Simulation summary

r2SCAN meta-GGA predicts that GaF3 (R-3c) has an average volume per atom of 11.6 Å³ per atom. In experiments on it, the volume is 11.77 Å³/atom (293 K, diffraction).